Computed values

| Formula | Space group | Case | Functional | Remark | Result | measured |
|---|---|---|---|---|---|---|
| Bi<sub>2</sub>Sb<sub>2</sub>Te<sub>5</sub>Se | - | 2D form | PET-OMAD-S (machine-learned potential) | - | formation enthalpy -0.17 eV/atom | - |
| Si<sub>3</sub>C | P3m1 | P atom occupying a C lattice site (P<sub>C</sub>), 11.1% P substitution | DFT (PBE) | - | cell length a 3.477 Å; unit cell dimension c 5.897 Å; mean distance between the dopant and its 4 nearest neighbours 2.359 Å; ΔV<sub>atom</sub>/V<sub>atom</sub> 3.813 % | - |
| ordered Mg<sub>0.375</sub>Zn<sub>0.625</sub>O | P3m1 | neutral Mg monovacancy (V<sub>Mg</sub>) (site 3 of 3), supercell size: 48 atoms, reference: pure elements | MACE-MPA-0 (machine-learned potential) | - | energy of formation 6.89 eV | - |
| Pd<sub>2</sub>Al | Pnma | - | DFT (PBE) | - | formation enthalpy -0.81 eV/atom | - |
| WSi<sub>2</sub> | - | (001) slab, around 12 angstroms thick, outermost silicon swapped out for arsenic | RPBE | - | density of electronic states g(E) within roughly 0.2 eV on either side of the Fermi level 0.684 states/eV per atom | - |
| SnPtSe4 | P21/m | sheet, 1 layer | DFT-LDA | - | ionization energy 5.71 eV | - |
| ordered In<sub>0.5</sub>Ga<sub>0.5</sub>Te | R-3m | - | DFT-LDA | - | atomic volume 26.1 A^3/atom | - |
| LiDyS<sub>2</sub>(11-20) | R-3m | 3.9 Å thick film | DFT (PBE) | - | average nearest-neighbor distance 2.421 Å; separation of the film's two opposite outermost atomic planes 2.059 Å; shortest interatomic distance 2.372 Å | - |
| GaAl<sub>2</sub>(100) | C2/m | 7.0 Å thick film | r²SCAN+D3(BJ) | doubtful: it includes the strain energy of another functional's geometry | surface energy 0.83 J/m² | - |
| FeNiB(010) | Ima2 | 5.0 Å thick film | DFT-LDA | - | density of electronic states g(E) within roughly 0.2 eV on either side of the Fermi level 0.864 states/eV per atom; spin polarization near the Fermi level -62.09 %; maximum site-projected spin moment 2.846 μB | - |
| Mg<sub>3</sub>Se<sub>2</sub>S | Cmc2<sub>1</sub> | - | DFT (PBEsol) | - | mean separation ⟨d⟩ between sulfur and its 4 closest neighbors 2.451 Å | - |
| 2H-MoS<sub>2</sub> | P6<sub>3</sub>/mmc | neutral Mo monovacancy (V<sub>Mo</sub>), (0001)-oriented, in-plane biaxial strain of +2%, supercell size 24 atoms | HSE06 hybrid DFT | doubtful: the moment doesn't fit the electron count, so bands are partly filled on this k-mesh | computed HOMO-LUMO energy gap ΔE<sub>HL</sub> 0.000 eV; net spin magnetic moment per cell 1.5 μB; maximum site-projected spin moment 0.147 μB | - |
| TaTi<sub>3</sub>Si<sub>4</sub> | Pmmm | Zr atom occupying a Ta lattice site (Zr<sub>Ta</sub>), substitution level 1/4 | vdW-DF-C09 | doubtful: it includes the strain energy of another functional's geometry | substitution energy -0.55 eV | - |
| MnS(110) | Fm-3m | 5.1 Å thick film | DFT-LDA | - | net magnetization 1.53 μB per atom | - |
| wurtzite AlN(10-10) | - | 5.4 Å thick film | HSE06@PBE | - | ionization energy 6.58 eV | AlN (P63mc): ionisation energy = 9.5 eV (air-exposed epitaxial film, unchanged after sputter and anneal, synchrotron ARUPS) |
| wurtzite CdTe | P63mc | (10-10) surface, 16.2 Å film | HSE06@PBE | - | computed smallest valence-to-conduction band gap at the same k-point 1.696 eV | CdTe (P63mc): band gap = 1.47 eV (film, UV-Vis absorption) |
| AuPt | - | (110) film, about 8 Å thick | DFT (PBE) | - | WF 5.45 eV | - |
| Mg<sub>2</sub>CdO<sub>3</sub> | P-3m1 | - | HSEsol | - | computed smallest valence-to-conduction band gap at the same k-point 3.937 eV | - |
| Sr<sub>7</sub>Mg | P-6m2 | - | PBE+D3(BJ) | doubtful: it includes the strain energy of another functional's geometry | formation enthalpy 0.05 eV/atom | - |
| CuInSe2 | R3m | Ge substituting for In, 1 in 7 | PBE+D3(BJ) | - | density of electronic states g(E) within roughly 0.4 eV on either side of the Fermi level 0.173 states/eV per atom | - |
| L10-ordered MnGa(110) | - | 3.8 Å thick film | AM05 | - | WF 4.19 eV | - |
| Hg<sub>2</sub>Mg<sub>3</sub>Zn<sub>3</sub>S<sub>4</sub>Se<sub>4</sub> | P1 | - | PBEsol+D3(BJ) | doubtful: it includes the strain energy of another functional's geometry | HgZn<sub>3</sub>S<sub>2</sub>Se<sub>2</sub>–HgMg<sub>3</sub>S<sub>2</sub>Se<sub>2</sub> mixing energy (Cm endmembers as reference) 6.908 meV per atom | - |
| ordered GaSb<sub>0.5</sub>P<sub>0.5</sub> | P-4m2 | - | DFT (PBE) | doubtful: it includes the strain energy of another functional's geometry | GaSb–GaP mixing energy (F-43m endmembers as reference) 66.03 meV per atom | - |
| TiTaSi2 | Immm | (100) surface, 7.1 Å film | PET-MAD-S 1.6 (machine-learned potential) | - | surface energy 2.06 J/m² | - |